Simulation summary

WIr2Ga intermetallic (P4/mmm, tetragonal) by PET-OMat-S (machine-learned potential) => elastic constant C44 105.2 GPa, Poisson's ratio from the Hill-averaged bulk and shear moduli 0.303, aggregate compressional wave velocity V_P 4.760 km/s, aggregate shear-wave velocity V_S 2.528 km/s, elastic-constant Debye temperature T_D 343.1 K
PdAuNiSn2 intermetallic (P3m1, trigonal) by PET-OMat-S (machine-learned potential) => elastic constant C44 16.27 GPa, Poisson's ratio from the Hill-averaged bulk and shear moduli 0.423, aggregate compressional wave velocity V_P 3.426 km/s, aggregate shear-wave velocity V_S 1.253 km/s, elastic-constant Debye temperature T_D 159.0 K
Ta2V2GeSi (P4mm) by SevenNet-0 (machine-learned potential) => elastic constant C44 55.52 GPa, Poisson's ratio from the Hill-averaged bulk and shear moduli 0.424
potassium barium antimonide (KBaSb) (P6_3/mmc, hexagonal) by DFT-HSE06 => elastic constant C44 16.98 GPa, Poisson's ratio from the Hill-averaged bulk and shear moduli 0.260, aggregate compressional wave velocity V_P 3.162 km/s, aggregate shear-wave velocity V_S 1.800 km/s, elastic-constant Debye temperature T_D 175.6 K
CaHfSb2 (R-3m) by PET-OMat-S (machine-learned potential) => elastic constant C44 44.99 GPa, frequency of the highest optical mode at Γ in the computed cell 183.6 cm^-1, Poisson's ratio from the Hill-averaged bulk and shear moduli 0.291, aggregate compressional wave velocity V_P 3.717 km/s, aggregate shear-wave velocity V_S 2.019 km/s, elastic-constant Debye temperature T_D 220.5 K
zirconium tantalum bismuth antimonide (Zr4Ta2BiSb) (P4/mmm, tetragonal), SL with (m, n) = (1, 1) by PET-MAD-S 1.6 (machine-learned potential) => elastic constant C44 47.86 GPa, Poisson's ratio from the Hill-averaged bulk and shear moduli 0.303, aggregate compressional wave velocity V_P 4.110 km/s, aggregate shear-wave velocity V_S 2.187 km/s, elastic-constant Debye temperature T_D 260.9 K
Ni2CuAuSn8 intermetallic (P4/mmm, tetragonal), SL with (m, n) = (1, 1) by MACE-MPA-0 (machine-learned potential) => elastic constant C44 8.33 GPa, Poisson's ratio from the Hill-averaged bulk and shear moduli 0.396, aggregate compressional wave velocity V_P 3.412 km/s, aggregate shear-wave velocity V_S 1.415 km/s, elastic-constant Debye temperature T_D 167.7 K
Ta4CuGa intermetallic (I422, tetragonal) by MACE-MPA-0 (machine-learned potential) => elastic constant C44 68.45 GPa, Poisson's ratio from the Hill-averaged bulk and shear moduli 0.359, aggregate compressional wave velocity V_P 4.253 km/s, aggregate shear-wave velocity V_S 1.993 km/s, elastic-constant Debye temperature T_D 262.3 K
iron tungsten phosphide (FeWP2) (P6_3/mmc, hexagonal) by PET-OMat-S (machine-learned potential) => elastic constant C44 170.8 GPa, Poisson's ratio from the Hill-averaged bulk and shear moduli 0.285, aggregate compressional wave velocity V_P 5.665 km/s, aggregate shear-wave velocity V_S 3.104 km/s, elastic-constant Debye temperature T_D 435.3 K
lithium metathioborate (LiBS2) (I-42d, tetragonal) by MACE-MPA-0 (machine-learned potential) => elastic constant C44 54.14 GPa, frequency of the highest optical mode at Γ in the computed cell 654.2 cm^-1, Poisson's ratio from the Hill-averaged bulk and shear moduli 0.289, aggregate compressional wave velocity V_P 7.593 km/s, aggregate shear-wave velocity V_S 4.134 km/s, elastic-constant Debye temperature T_D 558.5 K
Lu4Sb2BiAs (R-3m, rhombohedral), SL with (m, n) = (1, 1) by PET-MAD-S 1.6 (machine-learned potential) => elastic constant C44 56.04 GPa, Poisson's ratio from the Hill-averaged bulk and shear moduli 0.233, aggregate compressional wave velocity V_P 3.582 km/s, aggregate shear-wave velocity V_S 2.114 km/s, elastic-constant Debye temperature T_D 233.6 K
strontium calcium silver antimonide (Sr3CaAg2Sb2) (P-4m2, tetragonal) by MACE-MPA-0 (machine-learned potential) => elastic constant C44 13.97 GPa, frequency of the highest optical mode at Γ in the computed cell 138.1 cm^-1, Poisson's ratio from the Hill-averaged bulk and shear moduli 0.272, aggregate compressional wave velocity V_P 3.144 km/s, aggregate shear-wave velocity V_S 1.760 km/s, elastic-constant Debye temperature T_D 186.2 K
magnesium niobium carbide (MgNb2C) (R-3m, rhombohedral) by PET-MAD-S 1.6 (machine-learned potential) => elastic constant C44 56.63 GPa, frequency of the highest optical mode at Γ in the computed cell 647.5 cm^-1, Poisson's ratio from the Hill-averaged bulk and shear moduli 0.273, aggregate compressional wave velocity V_P 6.536 km/s, aggregate shear-wave velocity V_S 3.650 km/s, elastic-constant Debye temperature T_D 486.2 K
CuAu-ordered copper indium sulfide (P-4m2, tetragonal) by DFT-PBEsol => elastic constant C44 35.73 GPa, Poisson's ratio from the Hill-averaged bulk and shear moduli 0.345, aggregate compressional wave velocity V_P 4.805 km/s, aggregate shear-wave velocity V_S 2.338 km/s, elastic-constant Debye temperature T_D 284.6 K [observed: CuInS2 (I-42d): Debye temperature = 273 K (calorimetric, low-temperature heat capacity)]
NiZnGa intermetallic (P4_2/mmc, tetragonal) by PET-OMat-S (machine-learned potential) => elastic constant C44 54.40 GPa, Poisson's ratio from the Hill-averaged bulk and shear moduli 0.289, aggregate compressional wave velocity V_P 4.964 km/s, aggregate shear-wave velocity V_S 2.703 km/s, elastic-constant Debye temperature T_D 362.0 K
LaCoGa2Bi intermetallic (P4/mmm, tetragonal) by PET-OMat-S (machine-learned potential) => elastic constant C44 15.15 GPa, frequency of the highest optical mode at Γ in the computed cell 287.3 cm^-1, Poisson's ratio from the Hill-averaged bulk and shear moduli 0.303, aggregate compressional wave velocity V_P 3.585 km/s, aggregate shear-wave velocity V_S 1.905 km/s, elastic-constant Debye temperature T_D 222.1 K
zirconium gallium carbide (Zr2GaC) (R3m, rhombohedral) by SevenNet-0 (machine-learned potential) => elastic constant C44 32.77 GPa, Poisson's ratio from the Hill-averaged bulk and shear moduli 0.356, aggregate compressional wave velocity V_P 5.149 km/s, aggregate shear-wave velocity V_S 2.434 km/s, elastic-constant Debye temperature T_D 314.7 K
NbS2H (R3m) by SevenNet-0+D3(BJ) (machine-learned potential) => elastic constant C44 5.18 GPa, Poisson's ratio from the Hill-averaged bulk and shear moduli 0.394
CrCo2Ru intermetallic (I-4m2, tetragonal) by MACE-MPA-0 (machine-learned potential) => elastic constant C44 146.3 GPa, frequency of the highest optical mode at Γ in the computed cell 222.0 cm^-1, Poisson's ratio from the Hill-averaged bulk and shear moduli 0.268, aggregate compressional wave velocity V_P 6.351 km/s, aggregate shear-wave velocity V_S 3.574 km/s, elastic-constant Debye temperature T_D 521.1 K
Mo2AlN (P-6m2) by PET-MAD-S 1.6 (machine-learned potential) => elastic constant C44 137.5 GPa, frequency of the highest optical mode at Γ in the computed cell 568.7 cm^-1, Poisson's ratio from the Hill-averaged bulk and shear moduli 0.217, aggregate compressional wave velocity V_P 7.046 km/s, aggregate shear-wave velocity V_S 4.236 km/s, elastic-constant Debye temperature T_D 599.6 K
Ni2Sn3 (P-3m1) by PET-OMat-S (machine-learned potential) => elastic constant C44 3.67 GPa, frequency of the highest optical mode at Γ in the computed cell 167.6 cm^-1, Poisson's ratio from the Hill-averaged bulk and shear moduli 0.439, aggregate compressional wave velocity V_P 3.387 km/s, aggregate shear-wave velocity V_S 1.116 km/s, elastic-constant Debye temperature T_D 140.6 K
YCoBi2 intermetallic (P4/nmm, tetragonal) by MACE-MPA-0 (machine-learned potential) => elastic constant C44 16.70 GPa, frequency of the highest optical mode at Γ in the computed cell 159.6 cm^-1, Poisson's ratio from the Hill-averaged bulk and shear moduli 0.317, aggregate compressional wave velocity V_P 3.221 km/s, aggregate shear-wave velocity V_S 1.666 km/s, elastic-constant Debye temperature T_D 192.9 K
MoNi3 intermetallic (Pm-3m, cubic) by DFT-PBEsol => elastic constant C44 107.3 GPa, largest local magnetic moment (spin contribution) 0.772 μ_B, Poisson's ratio from the Hill-averaged bulk and shear moduli 0.348, aggregate compressional wave velocity V_P 6.058 km/s, aggregate shear-wave velocity V_S 2.926 km/s, elastic-constant Debye temperature T_D 432.5 K
BaMgPH (P3m1, trigonal) by PET-OMat-S (machine-learned potential) => elastic constant C44 33.58 GPa, Poisson's ratio from the Hill-averaged bulk and shear moduli 0.226, aggregate compressional wave velocity V_P 4.441 km/s, aggregate shear-wave velocity V_S 2.643 km/s, elastic-constant Debye temperature T_D 313.0 K
yttrium hafnium nitride (YHf2N3) (P-3m1, trigonal) by PET-OMat-S (machine-learned potential) => elastic constant C44 165.9 GPa, Poisson's ratio from the Hill-averaged bulk and shear moduli 0.227, aggregate compressional wave velocity V_P 6.208 km/s, aggregate shear-wave velocity V_S 3.689 km/s, elastic-constant Debye temperature T_D 524.2 K